Calculated properties

We ran PBE+D3(BJ) on ordered Hf0.75Zr0.25Se2 [P2/m] and found that its atomic volume is 24.3 Å3/atom. We ran DFT (PBE) on Ag2FCl [R-3m] and found that its atomic volume is 18.5 Å3/atom. We ran DFT (PBEsol) on La3FeAl2O9 [P4/mmm] ((001) in-plane biaxial strain of +1.6%) and found that its atomic volume is 11.0 Å3/atom. When Mg2Cd3Hg3O8 [Pm] is calculated with SevenNet-l3i5 (machine-learned potential), the atomic volume is 16.3 Å3/atom. When Ge2SeSO6 [Pm] is calculated with DFT (PBEsol), the atomic volume is 15.6 Å3/atom. We ran PET-MAD-S 1.6 (machine-learned potential) on KPb2PCl2 [P-6m2] (at 2 GPa) and found that its atomic volume is 27.4 Å3/atom. Experimentally, Sc2O3 (Ia-3) has a volume of 11.80 Å³/atom (diffraction). When scandium sesquioxide [R-3c] is calculated with DFT-LDA, the atomic volume is 11.2 Å3/atom. We ran DFT (PBEsol) on ordered GeS0.5Se0.5 [R-3m] and found that its atomic volume is 20.2 Å3/atom. We ran DFT (PBE) on Si3Fe [Fm-3m] and found that its atomic volume is 12.5 Å3/atom. We ran PET-OMAD-S+D3(BJ) (machine-learned potential) on Ga2AlSb3 [I-4m2] and found that its atomic volume is 27.7 Å3/atom. As measured, ZnGeN2 (Pna21) at ambient pressure has a volume of 11.40 Å³/atom (diffraction). We ran PBE+D3(BJ) on zinc germanium dinitride [R3m] (10 GPa) and found that its atomic volume is 11.1 Å3/atom. When Mn6FeNi [Pm-3] is calculated with SevenNet-l3i5 (machine-learned potential), the atomic volume is 11.3 Å3/atom. We ran PET-OMAD-S+D3(BJ) (machine-learned potential) on 1T-HfSe2 [P-3m1] and found that its atomic volume is 22.5 Å3/atom. When Sc3BN4 [P3m1] is calculated with PET-OMat-S (machine-learned potential), the atomic volume is 12.7 Å3/atom. We ran PET-OMat-S (machine-learned potential) on hexagonal PrH3O3 and found that its atomic volume is 10.0 Å3/atom. Measurements on unstrained AlN (P63mc) find a volume of 10.43 Å³/atom (diffraction). We ran DFT (PBE) on aluminium nitride ((11-20) in-plane biaxial strain of -3%) and found that its atomic volume is 10.2 Å3/atom. When CdSnO3 [C2/m] (-0.8% biaxial strain in the (100) plane) is calculated with DFT (PBEsol), the atomic volume is 13.6 Å3/atom. When ZnSnO2 [P4mm] (1.5 GPa) is calculated with vdW-DF-cx, the atomic volume is 15.4 Å3/atom. We ran DFT (PBE) on LiCo6Bi4 [P-6m2] and found that its atomic volume is 17.8 Å3/atom. We ran CHGNet 0.3.0 (machine-learned potential) on ordered Ge0.5Si0.5 [Fm-3m] and found that its atomic volume is 17.5 Å3/atom. When cubic perovskite potassium tin triiodide is calculated with DFT-LDA, the atomic volume is 44.6 Å3/atom. Experiment gives NaScO2 (R-3m) a volume of 11.77 Å³/atom (diffraction). We ran MACE-MPA-0+D3(BJ) (machine-learned potential) on NaScO2 [I41/amd] and found that its atomic volume is 11.3 Å3/atom. We ran DFT (PBEsol) on Hf2TiVO8 [Cm] ((001) in-plane biaxial strain of +2.4%) and found that its atomic volume is 13.5 Å3/atom. When unstrained RuSb2 (Pnnm) is measured, the volume is 21.05 Å³/atom (diffraction). When marcasite-type ruthenium diantimonide ((100) in-plane biaxial strain of -1.5%) is calculated with DFT (PBEsol), the atomic volume is 20.6 Å3/atom.